DFT results

## In2Sc3AlN6 (space group Pm)
PBEsol results
remark: without LO-TO splitting
highest-frequency Γ mode without LO–TO splitting: 647 cm⁻¹

## rhombohedral BiCa2SbO6 (space group R-3)
B3PW91 results
energy at which optical absorption first reaches 10 per micrometre: 4.609 eV
reflectivity R(λ = 589 nm): 12.19 %
refractive index n (λ = 589 nm): 2.073
extinction coefficient k at 589 nm: 0.000
refractive index n (λ = 193 nm): 2.591
extinction coefficient k at 193 nm: 1.184

## tetragonal MoOBr4 (space group I4)
LDA results
theoretical VBM–CBM gap: 0.36 eV

## orthorhombic Zn2AuPd5Ca8 (space group Fmm2), Fmm2 site ordering, fraction of unlike pairs = 17%
r2SCAN+SOC results
remark: doubtful: it includes the strain energy of another functional's geometry
formation energy: -0.63 eV/atom

## ZrIrSi (space group Pnma)
HSE12s results
theoretical VBM–CBM gap: 0.00 eV
experimental value: band gap = 0 eV (a metal, no gap)

## rhombohedral Au2Ta2C (space group R-3m)
r2SCAN results
compression modulus: 202 GPa

## TaPt4S6Se4 (space group P3m1)
r2SCAN+rVV10 results
mass per unit volume: 8.030 g/cm³
average distance from each atom to its closest neighbor: 2.450 Å
lattice constant a: 3.578 Å
unit-cell parameter c: 27.40 Å
⟨d_NN⟩ (Pt site, 6-fold coordination): 2.430 Å

## BAl2N2As (space group P3m1)
SevenNet-0 (machine-learned potential) results
Hill-averaged shear modulus G_H: 58.49 GPa
VRH Young's modulus: 156.2 GPa
elastic modulus C11: 245.3 GPa
elastic modulus C12: 108.1 GPa
elastic modulus C13: 111.8 GPa
elastic modulus C33: 272.9 GPa

## monoclinic URbO3Cl (space group P21/m), uniaxial [100] strain of +2%
r2SCAN results
total energy per atom referenced to zero strain: 1.073 meV/atom
uniaxial normal stress (compression negative): 0.803 GPa

## CdSiSbAs (space group I212121)
PBEsol results
cell volume per atom: 26.7 Å3/atom

## Al4B3N6P (space group R3m)
HSE06 results
theoretical VBM–CBM gap: 0.94 eV

## tetragonal GaCo2Ta (space group P4/mmm)
PET-OMat-S (machine-learned potential) results
cell volume per atom: 13.4 Å3/atom
experimental value: GaCo2Ta (Fm-3m): volume = 12.99 Å³/atom (diffraction)

## MgBeCd4S6 (space group Cm)
r2SCAN results
harmonic average of the effective mass of holes over crystal directions: 0.549 m_0

## tetragonal CdAg2Mg (space group P4/mmm)
LDA results
remark: doubtful
mean Fermi speed: 12.81 10⁵ m/s

## orthorhombic Sc5Sb4Te (space group Immm)
PBEsol results
cell volume per atom: 24.5 Å3/atom

## hexagonal SnPbTi4 (space group P-6m2)
vdW-DF3-opt1 results
formation energy: -0.21 eV/atom

## tetragonal ZnCoHfSc (space group P4mm)
r2SCAN results
mean density of states in a window of roughly ±0.2 eV centred on E_F: 0.553 states/eV per atom
mean Fermi speed: 3.531 10⁵ m/s
spin polarization near the Fermi level: 15.41 %
maximum spin magnetic moment on a single atom: 1.414 μ_B

## monoclinic Al3Pd7 (space group C2/m), -2.4% (010) biaxial strain
HSE06 results
mean density of states in a window of roughly ±0.2 eV centred on E_F: 0.231 states/eV per atom
total energy per atom referenced to zero strain: 11.84 meV/atom
avg. in-plane stress (+ = tension): -5.692 GPa

## C6Cl4S4 (space group P21/c)
DD-r2SCANH results
theoretical VBM–CBM gap: 3.19 eV

## LaAuSbBi (space group Pmm2), -3% uniaxial strain along [001]
vdW-DF-C09 results
mean density of states in a window of roughly ±0.2 eV centred on E_F: 0.374 states/eV per atom

## tetragonal TbSF (space group P4/nmm)
PBEsol results
magnetization M: 2.00 μB/atom

## tetragonal NiBa2P2 (space group I4/mmm), P = 2 GPa
PBEsol results
spin polarization near the Fermi level: -9.75 %
maximum spin magnetic moment on a single atom: 0.321 μ_B

## Ni3Pd3AgBi (space group Amm2), spins alternating (001) planes
PBEsol results
cell volume per atom: 14.4 Å3/atom

## cubic Na2CsAs (space group Fm-3m)
LDA results
compression modulus: 24 GPa

## cubic MoSrSe3 (space group Pm-3m)
PBEsol+DMFT results
long-time d-shell moment in the paramagnet (maximum over sites): 0.781 μ_B
largest instantaneous d-shell magnetic moment: 1.981 μ_B
effective mass enhancement: 1.540

## trigonal AlGa2In5N8 (space group P3m1), applied [1-100]–[11-20] shear of +1.12%
PBEsol results
total energy per atom referenced to zero strain: 0.351 meV/atom
σ_shear: 0.741 GPa

## alpha-arsenic telluride (space group C2/m), uniaxial [001] strain of +3%
PET-MAD-S 1.6+D3(BJ) (machine-learned potential) results
cell volume per atom: 29.9 Å3/atom
experimental value: unstrained As2Te3 (C2/m): volume = 28.25 Å³/atom (diffraction)

## A15 trimolybdenum silicide (space group Pm-3n)
PBEsol results
cell volume per atom: 14.4 Å3/atom
experimental value: volume = 14.58 Å³/atom (diffraction)

## rhombohedral Si5C2Ge3 (space group R3m), applied [11-20]–[1-100] shear of +6.75%
AM05 results
theoretical VBM–CBM gap: 0.00 eV

## rhombohedral Al5As2Sb3 (space group R-3m), uniaxial [0001] strain of +2%
PET-OMat-S (machine-learned potential) results
cell volume per atom: 21.7 Å3/atom

## tetragonal Ga2CuPS2 (space group I-4m2), uniaxial [001] strain of +4.5%
MACE-MPA-0 (machine-learned potential) results
cell volume per atom: 20.1 Å3/atom

## monoclinic SnVHfS6 (space group Cm)
rev-vdW-DF2 results
magnetization M: 0.11 μB/atom